First-principles data

r2SCAN meta-GGA predicts that KRb2BiF6 [R3] has a highest zone-center phonon frequency of the computed cell of 426.8 cm^-1.
MACE-MPA-0 (machine-learned potential) gives Ba2Sc2O5 [C2/m] an atomic volume of 17.2 Å³/atom.
rev-vdW-DF2 gives Cs2AgBiCl6 double perovskite [Fm-3m] (-0.8% biaxial strain in the (001) plane) a calculated E_g (direct) of 2.703 eV.
HSE06 hybrid DFT gives Ti4Ru [I4/m] (remark: without LO-TO splitting) a highest optical phonon frequency at Γ of 310 cm^-1.
r2SCAN meta-GGA predicts that CsRbGeBr4 [I4mm] (+1% biaxial strain in the (110) plane) has a strain energy of 0.698 meV per atom and an average in-plane stress (tensile positive) of 0.291 GPa.
HSE06 hybrid DFT predicts that V5Pd [Cmmm] (-2.25% uniaxial strain along [001]) has a density of electronic states g(E) within roughly 0.2 eV on either side of the Fermi level of 0.594 states/eV per atom.
PET-OMat-S (machine-learned potential) gives Co3PtMn4 [Im-3m] a G_H of 81.45 GPa, an E_VRH of 216.0 GPa, an elastic tensor component C11 of 268.5 GPa, an elastic tensor component C12 of 176.4 GPa, an elastic tensor component C44 of 119.3 GPa and a polycrystalline Poisson's ratio ν (Hill average) of 0.326.
r2SCAN+SOC gives LaPtNAs [P4/nmm] a density of electronic states g(E) within roughly 0.2 eV on either side of the Fermi level of 0.367 states/eV per atom.
PET-OMat-S (machine-learned potential) gives CuAu [P6/mmm] an atomic volume of 16.9 Å³/atom. As measured, CuAu (P4/mmm) has a volume of 14.39 Å³/atom (diffraction).
DFT-LDA predicts that Mn8CN [Fm-3m] has a density of electronic states g(E) within roughly 0.2 eV on either side of the Fermi level of 1.370 states/eV per atom, a spin polarization around the Fermi energy of 12.28 % and a maximum site-projected spin moment of 3.186 μ_B.
r2SCAN meta-GGA gives Ti3Au [P4/mmm] (+2% biaxial strain in the (001) plane, other dimensions held) a lowest ω_opt(Γ) (< 0 if imaginary) of 94.22 cm^-1.
PET-OMAD-S (machine-learned potential) predicts that Ti3Mo [Immm] has a G_H of 35.19 GPa, an E_VRH of 96.16 GPa, a polycrystalline Poisson's ratio ν (Hill average) of 0.366, a longitudinal sound speed in the polycrystalline material of 5.182 km s⁻¹, a shear sound speed (polycrystalline) of 2.379 km s⁻¹ and a θ_D from the mean sound velocity of 316.8 K. Measurements on Ti0.75Mo0.25 (alloy, bcc (β), Im-3m) find a Debye temperature of 320 K (calorimetric, low-temperature specific heat).
SevenNet-l3i5 (machine-learned potential) predicts that Ru6Zn4SiGe [C2/m] has a shear sound speed (polycrystalline) of 2.286 km s⁻¹ and a θ_D from the mean sound velocity of 319.6 K.
r2SCAN meta-GGA predicts that ordered Mg0.5Cd0.25Zn0.25Te [P-42m] has a mass density of 4.665 g cm⁻³, an average nearest-neighbor distance of 2.724 Å, a length of lattice vector a of 6.405 Å, a c of 6.393 Å and a mean bond length between the Te site and its 4 nearest neighbours of 2.773 Å.
MS1 predicts that ZrInAl2 [I-4m2] has a density of electronic states g(E) within roughly 0.2 eV on either side of the Fermi level of 0.317 states/eV per atom and an average band velocity magnitude at E_F of 6.580 10⁵ m/s.
HSE06+BSE gives ordered Ga0.75Al0.25N [I-42m] (-4.5% uniaxial strain along [001]) a refractive index n at 589 nm with electron-hole interaction of 2.343.
r2SCAN meta-GGA gives ordered CuInSe0.5S0.5Te [C2] a highest zone-center phonon frequency of the computed cell of 272.5 cm^-1.
DFT (PBEsol) gives Pt3RhCu2Al6 [I4mm] (-1% biaxial strain in the (001) plane) a density of electronic states g(E) within roughly 0.4 eV on either side of the Fermi level of 0.348 states/eV per atom, a strain energy of 1.529 meV per atom and an average in-plane stress (tensile positive) of -1.648 GPa.
HSE06 hybrid DFT predicts that Pd2AuIn4 [C2/m] (remark: doubtful: the k-mesh, or the interpolation on it, may be too coarse; without LO-TO splitting) has a highest optical phonon frequency at Γ of 162 cm^-1.
DFT (PBEsol) gives TiAl [P63/mmc] (remark: without LO-TO splitting) a highest optical phonon frequency at Γ of 346 cm^-1.
r2SCAN meta-GGA gives Rb4OSe [P4/mmm] a conduction-band effective mass of 0.36 m_e.
r2SCAN meta-GGA gives ordered Hf0.5Zr0.5Mo2 [F-43m] a density of electronic states g(E) within roughly 0.2 eV on either side of the Fermi level of 0.503 states/eV per atom.
TASK gives RbNa2YCl6 [R3] (remark: doubtful) a directionally averaged hole effective mass (harmonic mean) of 4.456 m_e.
r2SCAN+rVV10 predicts that Ni3In [Pm-3m] (+2% uniaxial strain along [110]) has a magnetic moment of 0.23 μB/atom.
DFT (PBEsol) predicts that Ti2Si3C5 [P3m1] (remark: without LO-TO splitting) has a highest optical phonon frequency at Γ of 830 cm^-1.
PBEsol+SOC predicts that Co2NiFe3 [C2/m] has a magnetic moment of 1.95 μB/atom.
DFT (PBEsol) gives MgHgZnS3 [Pmm2] an enthalpy of formation of -0.80 eV/atom.
DFT-LDA predicts that As2SSe2 [R-3m] (-0.75% biaxial strain in the (0001) plane) has a strain energy of 1.025 meV per atom and an average in-plane stress (tensile positive) of -1.066 GPa.
r2SCAN+D3(BJ)-ATM gives ordered NaCuS0.5Se0.5 [Amm2] an enthalpy of formation of -0.71 eV/atom.
r2SCAN meta-GGA gives SC16 GaAs [Pa-3] (+3% uniaxial strain along [001]) a calculated VBM–CBM gap of 0.00 eV. Measurements on unstrained GaAs (F-43m) find a band gap of 1.4 eV (300 K).
HSE06 hybrid DFT gives Na2Pb2S3 [C2/m] (-0.75% uniaxial strain along [001]) a calculated VBM–CBM gap of 1.90 eV.
r2SCAN meta-GGA predicts that Bi4As2Se3S [Cm] has an enthalpy of formation of -0.28 eV/atom.